{"formula": "Si2CGe(11-20) surface", "sg": "#160", "case": "6.7 Å film", "xc": "RPBE", "remark": "doubtful: it includes the strain energy of another functional's geometry", "surface energy σ [J/m^2]": 0.3}
{"formula": "AlPO4", "sg": "#82", "case": "Ge-for-Al substitution, 1 in 5", "xc": "r2SCAN+rVV10", "total spin moment per cell [μB]": 1, "maximum spin magnetic moment on a single atom [μB]": 0.181}
{"formula": "Ba2SrZr2SnO9", "sg": "#156", "xc": "MACE-MPA-0 (machine-learned potential)", "atomic volume [Å³/atom]": 15}
{"formula": "WN", "sg": "#186", "xc": "MACE-MPA-0 (machine-learned potential)", "atomic volume [Å³/atom]": 12, "observed": "WN (P-6m2): volume = 10.23 Å³/atom (diffraction)"}
{"formula": "CdHgTeSe", "sg": "#6", "xc": "Stillinger-Weber (force field)", "mixing energy relative to CdHgTe2 and CdHgSe2 in the P3m1 structure [meV/atom]": 7.796}
{"formula": "TiNiSi", "sg": "#216", "xc": "DFT (PBE)", "remark": "without LO-TO splitting", "maximum zone-center phonon frequency (no LO-TO splitting) [1/cm]": 328}
{"formula": "YAuPb(110) surface", "sg": "#216", "case": "9.5 Å film", "xc": "DFT (r2SCAN)", "average DOS within approximately ±0.2 eV of the Fermi level [states/eV per atom]": 0.384}
{"formula": "Ga2TeSe", "sg": "#8", "case": "2D slab, 2 layers", "xc": "PBE+D3", "computed minimum direct band gap [eV]": 1.300, "observed": "GaTe0.5Se0.5 (alloy, monoclinic, C2/m): band gap = 1.8 eV (nanostructure, photoluminescence)"}
{"formula": "Ni3Sn(100) surface", "sg": "#59", "case": "4.2 Å film", "xc": "DFT-LDA", "remark": "doubtful: it includes the strain energy of another functional's geometry", "surface energy σ [J/m^2]": 2.0}
{"formula": "Ti2Ni2SnSi", "sg": "#31", "xc": "DFT (PBE)", "average DOS within approximately ±0.4 eV of the Fermi level [states/eV per atom]": 0.665}
{"formula": "NbCo2SbS2", "sg": "Pmn21", "xc": "DFT (PBEsol)", "enthalpy of formation [eV atom⁻¹]": -0.3}
{"formula": "Fe3C", "case": "thin (100)-oriented layer, about 8 Å thick, with Co for the outermost Fe", "xc": "revPBE", "average DOS within approximately ±0.2 eV of the Fermi level [states/eV per atom]": 0.866, "electron spin polarization in an energy window around E_F [%]": -40.28, "maximum spin magnetic moment on a single atom [μB]": 2.922}
{"formula": "Y2GeSiO7", "sg": "Cm", "case": "neutral Y vacancy, 33-atom cell, from the pure elements", "xc": "MACE-MPA-0+D3(BJ) (machine-learned potential)", "E_f [eV]": 14.5}
{"formula": "CuAl(110) surface", "sg": "#123", "case": "6.2 Å film", "xc": "EAM (force field)", "surface energy σ [J/m^2]": 1.4}
{"formula": "rhombohedral graphite (C)", "sg": "R-3m", "case": "sheet, 1 layer", "xc": "rev-vdW-DF2", "cleavage energy [J/m^2]": 0.4}
{"formula": "3C-SiC", "sg": "#216", "xc": "MS2", "atomic volume [Å³/atom]": 10, "observed": "volume = 10.35 Å³/atom (diffraction)"}
{"formula": "Mo3WS5Se3", "sg": "#156", "xc": "hybrid DFT (HSE06)", "computed largest eigenvalue gap in the neighborhood of the Fermi level [eV]": 1.149, "computed E_LUMO − E_HOMO [eV]": 1.149}
{"formula": "NaAg2Br2I", "sg": "#156", "case": "neutral I vacancy defect, 24-atom cell", "xc": "DFT (PBEsol)", "mean outward NN displacement Δr around the defect [Å]": -0.465, "max. displacement of host atoms [Å]": 0.939}
{"formula": "InAlZnO4", "sg": "#160", "xc": "HSEsol", "computed energy band gap [eV]": 3.4}
{"formula": "InGa3Se4", "sg": "P3m1", "case": "Te substituting for Se (site 3 of 4), 1 in 16", "xc": "HSE06@PBE", "computed largest eigenvalue gap in the neighborhood of the Fermi level [eV]": 1.172, "computed E_LUMO − E_HOMO [eV]": 1.172}
{"formula": "MgHg3ZnTe5(100) surface", "sg": "#44", "case": "9.1 Å film", "xc": "DFT (PBEsol)", "average nearest-neighbor distance [Å]": 2.718, "z_max − z_min of the slab's atomic positions [Å]": 7.529, "minimum atomic pair distance r_min [Å]": 2.592}
{"formula": "TaNbMn4", "sg": "F-43m", "case": "neutral Nb vacancy, 24-atom cell", "xc": "DFT (r2SCAN)", "average DOS within approximately ±0.4 eV of the Fermi level [states/eV per atom]": 0.961, "electron spin polarization in an energy window around E_F [%]": 35.77, "maximum spin magnetic moment on a single atom [μB]": 1.804}
{"formula": "Ge3SiO8", "sg": "#12", "case": "neutral H at an interstitial site, 36-atom cell, from the pure elements", "xc": "PET-MAD-S 1.6 (machine-learned potential)", "remark": "doubtful: the cell isn't fully relaxed", "E_f [eV]": 0.7}
{"formula": "SnGeSb4Te8", "sg": "#10", "xc": "PET-OMat-S (machine-learned potential)", "largest normal-mode wavenumber at the simulation cell's Brillouin-zone center [1/cm]": 134.3}
{"formula": "In2ScAlO6", "sg": "P-6m2", "case": "neutral Sc vacancy, 40-atom cell, from the pure elements", "xc": "PW91", "remark": "doubtful: it includes the strain energy of another functional's geometry", "E_f [eV]": 12.9}
{"formula": "rock salt ScAs", "sg": "#225", "case": "neutral As vacancy defect, 32-atom cell", "xc": "DFT (PBEsol)", "average DOS within approximately ±0.4 eV of the Fermi level [states/eV per atom]": 0.259}
{"formula": "Sc2O3", "sg": "#167", "case": "neutral O vacancy defect, 40-atom cell, O-rich", "xc": "MACE-MPA-0 (machine-learned potential)", "E_f [eV]": 6.3}
{"formula": "anatase-type ZrO2(110) surface", "case": "5.6 Å film", "xc": "HSE06@PBE", "electron affinity [eV]": 2.1, "observed": "ZrO2 (phase not stated): electron affinity = 2.4 eV"}
{"formula": "NaMgF3(001) surface", "sg": "#62", "case": "5.4 Å film", "xc": "DFT-LDA", "remark": "doubtful: it includes the strain energy of another functional's geometry", "surface energy σ [J/m^2]": 0.9}
{"formula": "Pb2ZrTiO6", "sg": "#99", "case": "vanadium-for-Ti substitution, 1 in 4", "xc": "HSEsol", "computed E_LUMO − E_HOMO [eV]": 2.881, "total spin moment per cell [μB]": 1, "maximum spin magnetic moment on a single atom [μB]": 0.718}
{"formula": "Hf6ZrTiO16", "sg": "#38", "xc": "DFT (PBE)", "remark": "doubtful", "electron band mass [m0]": 3.76}
{"formula": "Ni2GeSi(010) surface", "sg": "#26", "case": "16.9 Å film", "xc": "optB86b-vdW", "computed energy band gap [eV]": 0.0}